Simulation summary

* Cu₂MoBr₆ (space group R3̄, no. 148): TM net magnetic moment μ 0.22 μB/atom
* FeRhCoSi (space group F-43m), -2% uniaxial strain along [001]: SCAN+rVV10 net magnetic moment μ 1.38 μB/atom
* SrVO2 (space group R-3m): PBEsol+SOC (remark: not the ground state) net magnetic moment μ 0.70 μB/atom
* VIr (space group Pm3̄m, no. 221): HISS net magnetic moment μ 1.00 μB/atom
* Sm₂ZnAl (space group P4/mmm, no. 123), lattice parameters set to Sm₂ZnIn values: DFT (r2SCAN) net magnetic moment μ 3.02 μB/atom
* GdNi₄In (space group F4̄3m, no. 216): DFT (r2SCAN) net magnetic moment μ 1.13 μB/atom [experiment: saturation moment per atom 1.15 μB (powder, 2 K, SQUID magnetometry)]
* L10 MnNi: PBEsol+SOC net magnetic moment μ 0.00 μB/atom
* MgVO₃ (space group Cmcm, no. 63), -2% uniaxial deformation along [001]: DFT (PBEsol) net magnetic moment μ 0.20 μB/atom
* MgNiO₂ (space group P4/mmm, no. 123): BLYP net magnetic moment μ 0.43 μB/atom
* Mn4C5 (space group I4/m): DFT-LDA net magnetic moment μ 0.38 μB/atom
* NaTlFe₂S₄ (space group C2, no. 5): hybrid DFT (HSE06) net magnetic moment μ 0.00 μB/atom
* Ca₂Co₃Au (space group R3̄m, no. 166): r2SCAN+SOC net magnetic moment μ 0.66 μB/atom
* MgMoRuIr (space group F-43m), on the lattice of MgTaRuIr: mTASK net magnetic moment μ 0.23 μB/atom
* trimanganese silicide (space group P6₃/mmc, no. 194), lattice parameters set to Mn₃Ge values: hybrid DFT (HSE06) net magnetic moment μ 3.13 μB/atom
* BaNi (space group P63/mmc), on the lattice of BaPt: DFT (r2SCAN) net magnetic moment μ 0.00 μB/atom
* Co₆ZnGaSn₄ (space group P6/mmm, no. 191): BLYP+SOC net magnetic moment μ 0.26 μB/atom